Simulation summary

tetragonal lithium indate / PBE0 / calculated energy band gap: 4.11 eV [observed: band gap = 4.0 eV (tetragonal, powder, UV-vis diffuse reflectance)]
BaF₄Ra in #166 / vdW-DF3-opt2 / net magnetization: 0.00 μ_B/atom
CaHfN₂ in #166 / r2SCAN+rVV10 / atomic volume: 12.9 Å^3/atom
MnVF5 in C2/c / r2SCAN+U / net magnetization: 0.00 μ_B/atom
Al₃Ba₄Si₅ in #187 / DFT (r2SCAN) / atomic volume: 27.1 Å^3/atom
CsCl-type MgSc, spin-unpolarized / DFT (r2SCAN) / atomic volume: 23.3 Å^3/atom
ILaSe in #166 / HSEsol / formation energy from the elements: -2.04 eV atom⁻¹
Co₁₇Zr₂ in #166 / DFT-PBE / maximum local magnetic moment: 1.66 μ_B / magnetization: 1.21 T / modulus of the electron spin polarization P(E_F): 68 % / energy of the lowest non-ferromagnetic order relative to the ferromagnetic state: 177 meV per magnetic atom
C₂N₂PtZn in #63 / PET-MAD, harmonic (on a structure that the potential relaxed and DFT didn't) / wavenumber of the lowest-lying q = 0 optical phonon computed with an ML potential (negative for an unstable mode): -6 cm-1 / ω_max(Γ) (MLIP, no LO-TO splitting): 2077 cm-1 / phonon ω_min over cell-doubling q (ML potential, < 0 if imaginary): -14 cm-1 / imaginary soft-mode frequency from an ML potential (most negative value, 0 if none): -14 cm-1 / upper limit of the phonon spectrum predicted by an ML potential: 2077 cm-1
La2MoO6 in Ccce / DFT (r2SCAN) / formation energy from the elements: -3.18 eV atom⁻¹
EuHfO₃ in #74 / r2SCAN+U, with Eu²⁺ and U = 5 eV / lowest empty 4f level in r2SCAN+U: 12.9 eV / top of the occupied 4f states (r2SCAN+U): 2.2 eV
Bi₂Br₉Rb₃ in #1 / DFT (r2SCAN) / density: 3.91 g/cm3 / formation energy with respect to competing phases: 25 meV/atom / energy of cohesion: 2.70 eV atom⁻¹ [observed: Bi2Br9Rb3 (phase not stated): density = 4.51 g/cm³ (single crystal)]
CuSnZr₆ in #225 / DFT (r2SCAN) / shear elastic modulus: 52 GPa / E-modulus: 135 GPa
BO₆TaTe in #143 / DFT-PBE / net magnetization: 0.00 μ_B/atom
PbBr2 in P-62m / HSEsol / atomic volume: 28.4 Å^3/atom [observed: PbBr2 (Pnma): volume = 30.34 Å³/atom (diffraction)]
B₂CeRh₂ in #70 / DFT (r2SCAN) (remark: the magnetic order is undecided) / net magnetization: 0.00 μ_B/atom
AgCrO₄ in #15 / r2SCAN+U / formation energy from the elements: -1.11 eV atom⁻¹
CNi₂SiTa₃ in #227 / DFT (r2SCAN) / atomic volume: 12.8 Å^3/atom
Cs₄FeI₂S₂ in #71 / DFT (r2SCAN) / formation energy from the elements: -1.38 eV atom⁻¹
BeO₃Pb in #12 / DFT (r2SCAN) / shear elastic modulus: 62.5 GPa / E-modulus: 163 GPa
O₄Sn₂Ti in #14 / DFT (r2SCAN) / atomic volume: 15.8 Å^3/atom
K₃Sb₂Te₃ in #146 / hybrid DFT (HSE06) / calculated smallest direct gap: 2.20 eV
F₆Hg₂Mn in #136 / r2SCAN+U / maximum local magnetic moment: 4.22 μ_B / magnetization: 0.00 T / energy of the lowest non-ferromagnetic order relative to the ferromagnetic state: -3 meV per magnetic atom
Mo₂Rh₆WZn in #38 / DFT (r2SCAN) / shear elastic modulus: 104 GPa / E-modulus: 277 GPa
BeCoIrSi in #216 / DFT (r2SCAN) / maximum local magnetic moment: 0.83 μ_B / magnetization: 0.00 T / modulus of the electron spin polarization P(E_F): 0.0 % / energy of the lowest non-ferromagnetic order relative to the ferromagnetic state: -53 meV per magnetic atom
Co₂CrTe₄ in #12 / DFT (r2SCAN) / shear elastic modulus: 39 GPa / E-modulus: 97 GPa
SrRhF7 in P21 / DFT (r2SCAN) / formation energy from the elements: -2.47 eV atom⁻¹
BReV in #63 / DFT-PBE / shear elastic modulus: 186.2 GPa
Pd₃Rb₂Se₄ in #69 / hybrid DFT (HSE06) / calculated smallest direct gap: 1.89 eV
rocksalt rubidium fluoride in #225 / r2SCAN+U+rVV10 / net magnetization: 0.00 μ_B/atom
SrCu2GeS4 in I-42m / AFQMC on cohesion (with the RPA's size correction) / AFQMC cohesive energy: 4.06 eV atom⁻¹ / correlation fraction of the cohesive energy (E_coh^corr/E_coh): 42 %
TaTe in R3m / DFT (r2SCAN) / net magnetization: 0.00 μ_B/atom